DFT results

PdSi [P213], Ge substituting for Si, 1 in 16 by r2SCAN+rVV10 → N(E) within ~0.4 eV of E_F 0.349 states/eV per atom
monoclinic Ga2S3, (010) surface plane, slab thickness = 9.5 Å by PBE0@PBE → E_vac − E_CBM 3.40 eV
C16 NiZr2, Pt-on-Ni substitution (Pt_Ni), x_Pt = 25% by GGA-PBE → unit cell dimension a 6.564 Å, length of lattice vector c 5.294 Å, average bond length at the dopant site (10 nearest neighbors) 2.796 Å, change in average atomic volume 2.825 %
Sc4C3N [Pm-3m] by GGA-PBE → calculated energy gap 0.00 eV
Nb2CN [Imm2] by GGA-PBE → unit cell dimension a 3.006 Å, unit-cell parameter b 5.734 Å, length of lattice vector c 5.211 Å, density 7.832 g/cm^3, mean NN distance 2.233 Å, minimum atomic pair distance r_min 2.230 Å
MgAu2SiS4 [Pmn21], sheet, 1 layer by HSE06@PBE (remark: doubtful: the step to a band edge, which was taken from another method's bands, may not hold here) → calculated minimum direct band gap 2.748 eV
GaZr2 [I4/mcm] by GGA-PBEsol → N(E) within ~0.4 eV of E_F 0.974 states/eV per atom
CuAl [P-6m2] by PET-MAD-S 1.6 (machine-learned potential) → formation energy from the elements -0.13 eV/atom; vs lab value: CuAl (C2/m): formation enthalpy -9.5 kcal/mol (298 K)
GaAlNP [P3m1] by HSE → calculated energy gap 0.00 eV
CaF2-type In2Au by GGA-PBE (remark: doubtful) → N(E) within ~0.4 eV of E_F 0.329 states/eV per atom
Ga2In2As3Sb [R3m], (11-20) surface plane, slab thickness = 4.2 Å by GGA-PBEsol → E_vac − E_CBM 3.74 eV
Ru2BiTiO6 [R3] by optB88-vdW (remark: doubtful) → N(E) within ~0.4 eV of E_F 0.430 states/eV per atom, spin polarization near the Fermi level -42.54 %
Sb4Se3Te3 [Pmn21], sheet, 2 layers by PBE+D3(BJ) → mean NN distance 2.781 Å, height difference Δz between the highest and lowest atoms 24.01 Å, mean interlayer d-spacing 12.21 Å
NiSi [Pmmn], (010) surface plane, slab thickness = 4.9 Å by MACE-MPA-0 (machine-learned potential) (remark: doubtful) → surface energy γ 1.68 J/m^2
ordered Ge0.5Si0.5C [P3m1], neutral vacancy on the C sublattice (V_C) (next to 4 Ge), referenced to the elemental phases, 32 atoms per supercell, biaxial ε_∥ = -1% in (0001) by r²SCAN (remark: doubtful: it includes the strain energy of another functional's geometry) → energy of formation 2.23 eV
GaCo3Fe2 [P4/mmm] by GGA-PBEsol → N(E) within ~0.4 eV of E_F 0.595 states/eV per atom, spin polarization near the Fermi level -34.78 %, maximum site-projected spin moment 2.725 Bohr magnetons
Ni3Co3Fe2 [P-4m2], Pd-on-Ni substitution (Pd_Ni) (next to 4 Co, 4 Fe and 4 Ni), x_Pd = 16.7% by GGA-PBE → unit cell dimension a 3.613 Å, length of lattice vector c 6.995 Å, average bond length at the dopant site (12 nearest neighbors) 2.563 Å, change in average atomic volume 3.120 %
CuPt-ordered In0.5Ga0.5Sb, (11-20) surface plane, slab thickness = 9.1 Å by r²SCAN (remark: doubtful: it includes the strain energy of another functional's geometry) → surface energy γ 0.45 J/m^2
V3NbO10 [Pm] by GGA-PBEsol (remark: doubtful: it relaxed to a cell whose proportions differ from the given one's by over 8%) → volume 14.6 Å3/atom
Hf5CN4 [R-3m], neutral N interstitial (N_i), 30-atom supercell, referenced to the pure elements by GGA-PBE → energy of formation 2.68 eV
GaIn2P3 [I-4m2], (100) surface plane, slab thickness = 6.1 Å by GGA-PBEsol → surface energy γ 0.78 J/m^2
Al6NbTi [Cmmm] by GGA-PBEsol → unit cell dimension a 5.401 Å, unit-cell parameter b 8.573 Å, length of lattice vector c 5.399 Å
MoSTe, neutral Mo vacancy in a sheet, under +1% of biaxial strain in its plane, 36-atom cell by GGA-PBE → height difference Δz between the highest and lowest atoms 3.409 Å, mean radial displacement of the defect's first coordination shell (positive outward) 0.033 Å, displacement d_max of the most displaced host atom 0.150 Å
Al2GaN3 [Cmc21] by HSE06@PBE → calculated largest eigenvalue gap in the neighborhood of the Fermi level 4.692 eV, calculated HOMO-LUMO energy gap ΔE_HL 4.692 eV; vs lab value: Al2GaN3 (alloy, P63mc): band gap 4.87 eV (film, optical transmittance and reflectance)